Simulation summary

We ran PBE on tetragonal Co<sub>2</sub>HfSi<sub>2</sub> (I4/mmm) (pressure: 8 GPa) and found that its cell volume per atom is 12.9 Å^3/atom.
When monoclinic HgZnS<sub>2</sub> (P2) (-1.2% strain applied along the [001] axis) is calculated with PBEsol, the cell volume per atom is 19.7 Å^3/atom.
When rhombohedral ScInN<sub>2</sub> (R-3m) is calculated with PET-OMAD-S (machine-learned potential), the cell volume per atom is 11.8 Å^3/atom.
We ran PBEsol on rhombohedral LiZn (R-3m) and found that its cell volume per atom is 14.3 Å^3/atom. When LiZn (Fd-3m) is measured, the volume is 15.14 Å³/atom (diffraction).
We ran PET-OMAD-S+D3(BJ) (machine-learned potential) on monoclinic SnGeSiN<sub>4</sub> (Pm) (biaxial ε<sub>∥</sub> = -1.2%, (100) plane) and found that its cell volume per atom is 12.5 Å^3/atom.
We ran SevenNet-0 (machine-learned potential) on tetragonal Ce<sub>2</sub>BiO<sub>2</sub> (I4/mmm) and found that its cell volume per atom is 21.3 Å^3/atom. When it is measured, the volume is 22.35 Å³/atom (diffraction).
We ran r2SCAN on beta-titanium (pressure: 10 GPa) and found that its cell volume per atom is 15.9 Å^3/atom. As measured, Ti (Im-3m) at ambient pressure has a volume of 17.68 Å³/atom (298 K, diffraction).
We ran MACE-MPA-0 (machine-learned potential) on cubic nickel antimonide (F-43m) and found that its cell volume per atom is 23.6 Å^3/atom. Experiment gives NiSb (P63/mmc) a volume of 17.28 Å³/atom (diffraction).
We ran PET-MAD-S 1.6+D3(BJ) (machine-learned potential) on SrHfO3 (Pnma) and found that its cell volume per atom is 13.5 Å^3/atom.
We ran PBEsol on hexagonal AuPd<sub>4</sub>In<sub>3</sub> (P-6m2) and found that its cell volume per atom is 18.1 Å^3/atom.
We ran PBE on monoclinic In<sub>2</sub>Sn<sub>5</sub> (C2/m) (+1% strain applied along the [100] axis) and found that its cell volume per atom is 28.1 Å^3/atom.
When cubic trimanganese tetraoxide (Fd-3m) (pressure: 8 GPa) is calculated with MACE-MPA-0 (machine-learned potential), the cell volume per atom is 11.1 Å^3/atom. Experiment gives Mn3O4 (I41/amd) at ambient pressure a volume of 11.21 Å³/atom (diffraction).
When trigonal Ag<sub>2</sub>CuAl (P3m1) is calculated with MACE-MPA-0 (machine-learned potential), the cell volume per atom is 16.0 Å^3/atom.
When SiC2 (P-3m1) (-1% biaxial strain in the (0001) plane) is calculated with PET-OMAD-S (machine-learned potential), the cell volume per atom is 8.9 Å^3/atom.
We ran PET-OMAD-S (machine-learned potential) on ZnGaS2Cl (P2/m) (at 3 GPa) and found that its cell volume per atom is 18.6 Å^3/atom.
We ran revPBE on YNiO3 (R-3c) and found that its cell volume per atom is 10.8 Å^3/atom.